Simulation summary

Formula & Space group & System & Method & Remark & Result & measured \\
\hline
Al3 Cu1 & P4/mmm & - & GGA-PBE & - & electronic DOS in a window of about ±0.2 eV centered on the Fermi energy 0.294 states/eV per atom; Fermi-surface average of v$_{F}$ 11.11 10⁵ m/s; Hill-averaged shear modulus G$_{H}$ 48.72 GPa; E$_{Hill}$ 124.6 GPa; Voigt-Reuss-Hill Poisson ratio ν$_{VRH}$ 0.278; longitudinal acoustic velocity (polycrystalline average) 6.315 km s⁻¹ & - \\
Au1 Pd1 & R$\bar{3}$m & under biaxial strain of +0.75% in the (10$\bar{1}$0) plane & GGA-PBE & - & electronic DOS in a window of about ±0.2 eV centered on the Fermi energy 0.653 states/eV per atom; Fermi-surface average of v$_{F}$ 5.075 10⁵ m/s; elastic strain energy 1.129 meV/atom; average in-plane stress (tensile positive) 1.460 GPa & - \\
antiperovskite Co$_{3}$InN & - & keeping the Co$_{3}$CdN lattice & GGA-PBEsol & - & electronic DOS in a window of about ±0.2 eV centered on the Fermi energy 0.664 states/eV per atom; degree of spin polarisation around E$_{F}$ -30.39 %; largest single-site spin moment (m$_{max}$) 0.861 μ_B; unscreened plasma energy averaged over polarisation directions 3.370 eV; ⟨ρλ⟩ (orientational average) 12.49 10⁻¹⁶ Ω m² & - \\
V & Im$\bar{3}$m & - & GGA-PBEsol & - & electronic DOS in a window of about ±0.2 eV centered on the Fermi energy 1.714 states/eV per atom; Fermi-surface average of v$_{F}$ 4.092 10⁵ m/s; melting temperature 2172 K & melting point = 2183 K (CRC Handbook value) \\
Hg3S2Te & I4/mmm & - & r2SCAN+rVV10 & - & electronic DOS in a window of about ±0.2 eV centered on the Fermi energy 0.372 states/eV per atom & - \\
Au1 Ni3 Pt1 Zn3 & P$\bar{4}$m2 & under biaxial strain of +1.6% in the (100) plane & DFT-LDA & doubtful: the average over energy may be far from the value at the Fermi level itself, and can even change the other way & electronic DOS in a window of about ±0.2 eV centered on the Fermi energy 0.679 states/eV per atom & - \\
Fe1 Te1 & Fm$\bar{3}$m & - & DFT-LDA & not the ground state & electronic DOS in a window of about ±0.2 eV centered on the Fermi energy 2.148 states/eV per atom; Fermi-surface average of v$_{F}$ 2.309 10⁵ m/s; degree of spin polarisation around E$_{F}$ -73.29 %; largest single-site spin moment (m$_{max}$) 2.289 μ_B; total energy with respect to the P63/mmc structure 380.7 meV/atom & Fe1 Te1 (P4/nmm): ordered moment = 2.3 μB (for Fe, approximate) \\
rocksalt NbC & Fm$\bar{3}$m & under an applied pressure of 10 GPa & WC & - & electronic DOS in a window of about ±0.2 eV centered on the Fermi energy 0.352 states/eV per atom; Fermi-surface average of v$_{F}$ 8.356 10⁵ m/s; enthalpy referenced to the sphalerite-type structure -814.4 meV/atom & - \\
Bi1 In2 Ni6 Sb1 & Pmm2 & +1% biaxial strain in (100), no Poisson relaxation & GGA-PBEsol & - & electronic DOS in a window of about ±0.2 eV centered on the Fermi energy 0.599 states/eV per atom; elastic strain energy 2.641 meV/atom; average in-plane stress (tensile positive) 2.734 GPa & - \\
Ag & - & - & GGA-PBEsol & - & electronic DOS in a window of about ±0.2 eV centered on the Fermi energy 0.262 states/eV per atom; Fermi-surface average of v$_{F}$ 14.22 10⁵ m/s; Hill-averaged shear modulus G$_{H}$ 35.27 GPa; E$_{Hill}$ 96.29 GPa; single-crystal elastic constant C11 143.9 GPa; single-crystal elastic constant C12 106.5 GPa & shear modulus = 28 GPa (fcc), Young's modulus = 75.8 GPa (298 K), C11 = 122 GPa (fcc), C12 = 93 GPa (single crystal, 300 K) \\
Cu2 I1 N1 & I$\bar{4}$m2 & under an applied pressure of 6 GPa & GGA-PBE & - & electronic DOS in a window of about ±0.2 eV centered on the Fermi energy 0.634 states/eV per atom; Fermi-surface average of v$_{F}$ 3.576 10⁵ m/s & - \\
LiYCu4 & F-43m & -2.25% uniaxial strain along [110] & DFT-LDA & - & electronic DOS in a window of about ±0.2 eV centered on the Fermi energy 0.558 states/eV per atom; elastic strain energy 2.486 meV/atom; σ$_{uniaxial}$ (tensile > 0) -2.873 GPa & - \\
fluorite-type PtAl$_{2}$ & Fm$\bar{3}$m & - & r²SCAN & - & electronic DOS in a window of about ±0.2 eV centered on the Fermi energy 0.375 states/eV per atom; Fermi-surface average of v$_{F}$ 10.40 10⁵ m/s & - \\
Li1 Na1 S6 Ta2 & Cmmm & - & r²SCAN & - & electronic DOS in a window of about ±0.2 eV centered on the Fermi energy 0.153 states/eV per atom & - \\
Re1 S2 Se2 Ti1 & P3m1 & - & PW91 & - & electronic DOS in a window of about ±0.2 eV centered on the Fermi energy 0.726 states/eV per atom; degree of spin polarisation around E$_{F}$ 51.64 %; largest single-site spin moment (m$_{max}$) 0.612 μ_B & - \\
Co6RuPtC2 & P4/mmm & - & GGA-PBEsol & - & electronic DOS in a window of about ±0.2 eV centered on the Fermi energy 1.357 states/eV per atom; degree of spin polarisation around E$_{F}$ -18.64 % & - \\